{"formula": "YIn(BO3)2", "sg": "R-3", "xc": "HSE06", "mean atomic volume [Å^3/atom]": 11}
{"formula": "Na3Sr2SbO6", "sg": "C2/m", "xc": "PBE0", "low-frequency dielectric constant": 10}
{"formula": "Sc5Si2Bi2", "sg": "Cmce", "xc": "the Boltzmann equation for a metal (on r2SCAN's electron-phonon coupling, with PBEsol's spin-orbit correction)", "r2SCAN electron mean free path at 300 K, including any spin-orbit correction [nm]": 4.9, "electron-phonon resistivity ρe-ph at T = 300 K [micro-ohm cm]": 83.02, "300 K resistivity of 8-nm-wide square nanowires from r2SCAN, corrected for spin-orbit interaction where applicable [micro-ohm cm]": 82.1, "electron Drude lifetime τD at T = 300 K from r2SCAN, with spin–orbit correction if any [fs]": 20.7, "ρ_max/ρ_min over directions (r2SCAN, SOC-corrected where applicable)": 4.76, "minimum over directions of the phonon-limited resistivity ρ at 300 K (r2SCAN, with SOC correction if any) [micro-ohm cm]": 57.99}
{"formula": "ZrZn", "sg": "Pm-3m", "xc": "r²SCAN", "mean atomic volume [Å^3/atom]": 18, "experiment": "volume = 18.56 Å³/atom (diffraction)"}
{"formula": "Ag2BeSnS4", "sg": "I-42m", "xc": "r2SCAN+rVV10", "low-frequency dielectric constant": 9}
{"formula": "LiCuZrTe3", "sg": "C2/m", "xc": "B3LYP", "mean atomic volume [Å^3/atom]": 29}
{"formula": "Na5ReO6", "sg": "C2/m", "xc": "r²SCAN", "bulk modulus K [GPa]": 65}
{"formula": "VMn2B4", "sg": "Immm", "case": "transition: Curie", "xc": "r2SCAN linear response, Monte Carlo", "Curie temperature from linear-response exchange parameters [K]": 998}
{"formula": "GdRuO4", "sg": "C2/c", "xc": "HSE06", "computed minimum direct band gap [eV]": 2.27}
{"formula": "BaFeO4", "sg": "I41/a", "case": "(001) surface", "xc": "r²SCAN", "γ_surf [J/m^2]": 0.4}
{"formula": "chalcopyrite CdGeP2", "xc": "PBEsol, with HSE06's band energies", "hole mobility weighted by the density-of-states effective mass to the power 3/2 [cm²/Vs]": 110, "μp in the basal plane of a uniaxial (tetragonal, trigonal or hexagonal) crystal [cm²/Vs]": 410}
{"formula": "Zr6AuBi2", "sg": "P-62m", "xc": "r²SCAN", "mean atomic volume [Å^3/atom]": 23}
{"formula": "Sb2Te2S", "sg": "Pnma", "case": "(100) surface", "xc": "r2SCAN+rVV10", "ionization potential [eV]": 4.8}
{"formula": "ZnGa2SnP4", "sg": "I-42m", "xc": "an optimally tuned hybrid (PBE-based)", "tuned SR EXX fraction [%]": 22.2, "spread of the WF selected for tuning [Å²]": 3.51}
{"formula": "SrNb6O16", "sg": "Cm", "xc": "r2SCANh", "mean atomic volume [Å^3/atom]": 13}
{"formula": "SnGeS3", "sg": "P2_1/c", "xc": "HSE06, with r2SCAN's spin-orbit correction", "computed photodiode band gap [eV]": 2.16}
{"formula": "Ho2SeS2", "sg": "Immm", "xc": "r2SCAN, quasi-harmonic to first order", "direction-averaged linear expansion coefficient αL(300 K) computed with the r2SCAN functional [ppm/K]": 7.4, "mean linear CTE (300–1000 K, r2SCAN) [ppm/K]": 7.8, "average Grüneisen parameter at 300 K (r2SCAN)": 0.84, "isochoric temperature derivative of pressure at 300 K from r2SCAN [MPa/K]": 1.20}
{"formula": "Be2TeS", "sg": "I-42d", "case": "temperature: 300, mass of: S, mass: 79.0", "xc": "Boltzmann equation in r2SCAN+rVV10, with S's mass set to 79", "wave-like tunneling fraction of the lattice thermal conductivity at 300 K from the Boltzmann transport equation in r2SCAN with the mass of one element altered [%]": 0.44, "4-phonon to total scattering rate ratio τ_4ph⁻¹/τ_tot⁻¹ for heat-carrying modes with one element's mass rescaled (phonon BTE, r2SCAN, 300 K) [%]": 7.4, "κ-weighted median phonon MFP at 300 K with mass substitution on one element (Boltzmann transport, r2SCAN meta-GGA) [nm]": 158.9, "lattice thermal conductivity along the a axis at 300 K from the Boltzmann transport equation in r2SCAN with the atomic mass of one element changed [W/mK]": 46.00, "phonon thermal conductivity along the b axis at T = 300 K from r²SCAN Boltzmann transport calculations with the mass of one atomic species modified [W/mK]": 46.00, "lattice thermal conductivity along the c axis at 300 K (BTE, r2SCAN, one element's mass modified) [W/mK]": 48.74}
{"formula": "Ba2YInSe5", "sg": "Cmc21", "case": "(021) surface", "xc": "r²SCAN", "remark": "perhaps lowered by a distortion", "γ_surf [J/m^2]": 0.5}
{"formula": "(1 0 0)-oriented Zn2GeS4 surface", "sg": "I-42m", "xc": "r²SCAN", "γ_surf [J/m^2]": 0.5}
{"formula": "YbS2", "sg": "Fddd", "xc": "HSE06", "computed E_gap [eV]": 0.0}
{"formula": "AgMg2GaS4", "sg": "Pmn21", "xc": "r2SCAN+rVV10", "volumetric mass density [g/cm3]": 3.35, "decomposition energy (negative if stable) [meV/atom]": 27, "cohesion energy [eV atom⁻¹]": 3.90}
{"formula": "(1 0 0)-oriented cubic CdS surface", "sg": "F-43m", "xc": "r²SCAN", "γ_surf [J/m^2]": 0.6}
{"formula": "Ga3Se", "sg": "R-3m", "xc": "r2SCAN+rVV10", "volumetric mass density [g/cm3]": 6.11, "decomposition energy (negative if stable) [meV/atom]": 203, "cohesion energy [eV atom⁻¹]": 3.08, "density of states at the Fermi level [per eV per atom]": 0.32}